We ran HSE06+D3 on vanadium pentafluoride in No. 85 (at 3 GPa) and found that its atomic volume is 12.3 Å3/atom. Experiment gives VF5 (Pnma) at ambient pressure a volume of 14.16 Å³/atom (diffraction).
We ran OFR2 on Au3 Pt2 in No. 166 (-1% (0001) biaxial strain) and found that its atomic volume is 16.1 Å3/atom.
When B2NP in P-4m2 (+1.5% biaxial strain in the (110) plane) is calculated with r2SCAN, the atomic volume is 8.8 Å3/atom.
We ran HISS+SOC on Au1 Ba1 Si3 in No. 107 and found that its atomic volume is 20.1 Å3/atom.
When La3 S4 Sc1 in No. 65 is calculated with PET-OMAD-S (machine-learned potential), the atomic volume is 22.7 Å3/atom.
We ran PBEsol on Au1 In1 Zr4 in No. 10 and found that its atomic volume is 20.8 Å3/atom.
We ran HISS on InGaS2 in P21/m and found that its atomic volume is 28.4 Å3/atom.
When Mg1 Ti5 in No. 187 is calculated with WC, the atomic volume is 17.5 Å3/atom.
We ran r2SCAN+SOC on N2 S1 Zr2 in No. 139 and found that its atomic volume is 20.6 Å3/atom. In the lab, N2 S1 Zr2 (P-3m1) shows a volume of 14.43 Å³/atom (diffraction).
We ran r2SCAN+rVV10 on SrZnW2O8 in I-4 and found that its atomic volume is 12.5 Å3/atom.
When Cs2CaCd2Se4 in C2/m (-3% biaxial strain in the (010) plane) is calculated with r2SCAN, the atomic volume is 31.2 Å3/atom.
When Ag1 Sc1 Se2 in No. 166 is calculated with optB88-vdW, the atomic volume is 26.4 Å3/atom.